Q: What does rVV10 give for ordered Sn0.5Ge0.5Se (Pmn21, No. 31) (keeping the SnGeS2 lattice) (remark: without LO-TO splitting)?
A: The highest Γ-point phonon frequency is 206 1/cm.

Q: What does DFT (PBEsol) give for a 2D form of AlBN2 (remark: without LO-TO splitting)?
A: The highest Γ-point phonon frequency is 1280 1/cm.

Task: estimate the Stillinger-Weber (force field) result for Cd4ZnS2Te3 (R3m, No. 160) (remark: without LO-TO splitting).
Answer: highest Γ-point phonon frequency 353 1/cm

Task: estimate the RPBE result for Li3LaBi2 (P-3m1, No. 164) (+2% (0001) biaxial strain) (remark: without LO-TO splitting).
Answer: highest Γ-point phonon frequency 311 1/cm

Q: What does PET-OMat-S (machine-learned potential) give for CaGa2 (Fd-3m) (remark: without LO-TO splitting)?
A: The highest Γ-point phonon frequency is 199 1/cm.

Q: What does DFT-LDA give for HgCdSeTe (P3m1) (on the lattice of HgZnSeTe) (remark: without LO-TO splitting)?
A: The highest Γ-point phonon frequency is 215 1/cm.

Task: estimate the SevenNet-0 (machine-learned potential) result for w-AlN (remark: without LO-TO splitting).
Answer: highest Γ-point phonon frequency 671 1/cm
As measured, AlN (F-43m) has a highest zone-centre phonon of 646 cm⁻¹ (film, infrared spectroscopic ellipsometry).

Q: What does PET-OMAD-S+D3(BJ) (machine-learned potential) give for zinc-blende InP (F-43m) (remark: without LO-TO splitting)?
A: The highest Γ-point phonon frequency is 307 1/cm.
Experiment gives it a highest zone-centre phonon of 305 cm⁻¹ (zinc blende, single crystal, 300 K, Raman scattering).

Task: estimate the DFT (PBEsol) result for Hf2Au (I4/mmm, No. 139) (+0.75% (001) biaxial strain) (remark: without LO-TO splitting).
Answer: highest Γ-point phonon frequency 167 1/cm

Q: What does DFT (r2SCAN) give for ZrGeO4 (I-4m2, No. 119) (remark: without LO-TO splitting)?
A: The highest Γ-point phonon frequency is 729 1/cm.
In the lab, ZrGeO4 (I41/a) shows a highest zone-centre phonon of 802 cm⁻¹ (powder, Raman spectroscopy).

Q: What does rigid-ion Morse (force field) give for Ca2SnO4 (Pbam, No. 55) (under uniaxial strain of -1.5% in the [001] direction) (remark: without LO-TO splitting)?
A: The highest Γ-point phonon frequency is 728 1/cm.

Q: What does DFT-LDA give for GeSi3 (P3m1) (+2% biaxial strain in the (10-10) plane) (remark: without LO-TO splitting)?
A: The highest Γ-point phonon frequency is 482 1/cm.
Experiment gives Si0.75Ge0.25 (diamond-type random alloy, Fd-3m) a highest zone-centre phonon of 502 cm⁻¹ (film, 300 K, Raman scattering).

Task: estimate the vdW-DF-cx result for HgZnSeTe (R3m, No. 160) (remark: without LO-TO splitting).
Answer: highest Γ-point phonon frequency 210 1/cm

Task: estimate the PET-OMAD-S (machine-learned potential) result for NbMoRu2 (P4/mmm) (remark: without LO-TO splitting).
Answer: highest Γ-point phonon frequency 212 1/cm

Task: estimate the DFT (PBEsol) result for ordered Ta0.5Nb0.5Ru (P4mm, No. 99) (remark: without LO-TO splitting).
Answer: highest Γ-point phonon frequency 219 1/cm

Task: estimate the DFT (PBEsol) result for CaZnO2 (P-4m2, No. 115) (-1.5% (001) biaxial strain) (remark: without LO-TO splitting).
Answer: highest Γ-point phonon frequency 475 1/cm

Q: What does TPSS give for rock-salt CaO (Fm-3m) (at 6 GPa) (remark: without LO-TO splitting)?
A: The highest Γ-point phonon frequency is 313 1/cm.
As measured, CaO (Fm-3m) at ambient pressure has a highest zone-centre phonon of 295 cm⁻¹ (infrared dielectric response).

Q: What does PET-OMAD-S (machine-learned potential) give for VPdGe (P4/nmm) (remark: without LO-TO splitting)?
A: The highest Γ-point phonon frequency is 292 1/cm.

Q: What does PET-OMat-S (machine-learned potential) give for InAlPAs (R3m, No. 160) ((0001) plane strained biaxially by +3%, remaining dimensions unchanged) (remark: without LO-TO splitting)?
A: The highest Γ-point phonon frequency is 335 1/cm.

Q: What does PET-OMAD-S (machine-learned potential) give for Zr8Mo4CN3 (P-3m1, No. 164) (remark: without LO-TO splitting)?
A: The highest Γ-point phonon frequency is 549 1/cm.

Q: What does RPBE+D3 give for LaLi2In (Fm-3m, No. 225) (at 2 GPa) (remark: without LO-TO splitting)?
A: The highest Γ-point phonon frequency is 312 1/cm.

Q: What does DFT (PBE) give for orthorhombic CaCl2 (Pnnm, No. 58) (remark: without LO-TO splitting)?
A: The highest Γ-point phonon frequency is 240 1/cm.

Q: What does DFT (PBE) give for TiAl2 (Fm-3m, No. 225) (remark: without LO-TO splitting)?
A: The highest Γ-point phonon frequency is 315 1/cm.

Task: estimate the PET-OMAD-S+D3(BJ) (machine-learned potential) result for As2Te2ClI (P3m1, No. 156) (remark: without LO-TO splitting).
Answer: highest Γ-point phonon frequency 237 1/cm